With r²SCAN, we obtain for the (001) RaMnPF surface (P4/nmm, #129) (no spin) a surface energy of 0.80 J/m².
Calculations on magnesium germanium phosphide (I-42d, #122) with derived from AMSET without the carriers' screening of phonons (r2SCAN's bands fitted to HSE06's, with spin-orbit coupling), and from the phonons' Boltzmann equation (r2SCAN) yield a dimensionless figure of merit at 600 K, optimised over electron concentration, with the phonon thermal conductivity scaled from 300 K of 0.139.
Calculations on zinc antimonite (P4_2/mbc, #135) with r²SCAN yield an atomic volume of 15.6 Å^3/atom. Measurements on ZnSb2O4 (P42/mbc) find a volume of 15.28 Å³/atom (diffraction).
Calculations on Bi3Al5O12 (Ia-3d, #230) with r²SCAN yield a mass density of 6.86 g/cm^3, an energy relative to competing phases of 59 meV/atom and a cohesive energy of the solid of 5.46 eV atom⁻¹.
Calculations on orthorhombic lithium gallium sulfide with r²SCAN yield an electronic contribution to the dielectric constant from r2SCAN of 4.54.
With r²SCAN, we obtain for Sc8O3N2 (C2/m, #12) (no spin) an atomic volume of 14.2 Å^3/atom.
Calculations on the (101) Mg4ZnSe5 surface (P2_1, #4) with r²SCAN yield a surface energy of 0.48 J/m².
With PBEsol, we obtain for Zr5GeSb3 (P6_3/mcm, #193) a B0 of 126 GPa.
Calculations on ZrNiIr (P6_3/mmc, #194) with r²SCAN yield a B0 of 221 GPa.
Calculations on Mn2AlC (P6_3/mmc, #194) with r²SCAN yield a modulus of rigidity (G) of 111 GPa and a modulus of elasticity in tension of 272 GPa.
Calculations on Tl2CS3 (C2/c) with HSEsol yield a computed energy band gap of 2.47 eV.
Calculations on Sr14Sn3As12 (R3) with r2SCAN+rVV10 yield a formation energy of -1.24 eV atom⁻¹.
With r2SCAN+rVV10, we obtain for SnGeTe2 (R3m) a r2SCAN-BTE phonon thermal conductivity at 300 K, maximised over all directions of 1.97 W/m-K.
With HSE06, we obtain for KNdPdO3 (C2/m, #12) an atomic volume of 15.7 Å^3/atom. In experiments on it, the volume is 15.45 Å³/atom (294 K, diffraction).
Calculations on InSnBr3 (R3c, #161) with HSE06 yield a computed energy band gap of 3.29 eV.
Calculations on thiospinel CuZr2S4 with r2SCAN+rVV10, from the Fermi surface yield a mean intraband plasma frequency of 3.29 eV.
Calculations on NaBiTe2 (R-3m, #166) with r²SCAN yield an atomic volume of 33.0 Å^3/atom.
With r2SCAN, for the best-conducting or the mean polarisation, we obtain for PrCu2In (Fm-3m, #225) (remark: above a zero of ε1 at 1.33 eV that is too damped to count) an energy ħω_pl of the lowest plasma resonance (highest-conductivity or mean polarisation) of 12.34 eV.
With r²SCAN, we obtain for Fe2Pt3Al (Cmmm) a net magnetic moment μ of 1.19 μB/atom.
Calculations on Sc6GeS3 (P2_1/m, #11) with r²SCAN yield a formation energy of -1.46 eV atom⁻¹.
Calculations on GdIrGe2 (Immm, #71) with r2SCAN, with independent particles yield an extinction coefficient k of the film at 193 nm of 2.27, a Re(ñ) of the film at 193 nm of 1.89 and a layer thickness d (OD = 3, λ = 193 nm) of 47 nm.
Calculations on La3AsS6 (Cmc2_1, #36) with HSE06 yield a computed energy band gap of 2.63 eV.
Calculations on the (101) Zn2GeSe4 surface (I-42m, #121) with r2SCAN+rVV10 yield an E_vac − E_VBM of 6.03 eV.
With r2SCAN+rVV10, we obtain for PdIn6Sn2 (C2, #5) a net magnetic moment μ of 0.00 μB/atom.
Calculations on hexagonal YGaO3 (P63cm) with r²SCAN yield a net magnetic moment μ of 0.00 μB/atom.
With r²SCAN, we obtain for KCu2NbSe4 (Ama2) a mass density of 4.56 g/cm^3, an energy relative to competing phases of -2 meV/atom and a cohesive energy of the solid of 4.02 eV atom⁻¹.
With r²SCAN, we obtain for Rb3GdBr6 (C2/c, #15) (remark: the magnetic order is undecided) a net magnetic moment μ of 0.70 μB/atom.
Calculations on the (100) surface of ZrPtSn (F-43m) with r2SCAN+rVV10 yield a surface energy of 2.18 J/m².
With PBE0, we obtain for CsCl-type silver monofluoride (remark: without LO-TO splitting) a highest-frequency Γ mode without LO–TO splitting of 124 cm^-1. Experiment gives AgF (NaCl structure, Fm-3m) a zone-centre TO phonon of 170 cm⁻¹.
With r²SCAN, we obtain for the (104) surface of FeRh3Al4 (P4/mmm) a work function φ of 4.83 eV.
Calculations on Zn3In2Te6 (R3, #146) with r²SCAN yield a mass density of 5.58 g/cm^3, an energy relative to competing phases of 18 meV/atom and a cohesive energy of the solid of 2.58 eV atom⁻¹.
With r²SCAN, we obtain for the (30-2) Sc2V3Si4 surface (P2_1/c, #14) a work function φ of 4.00 eV.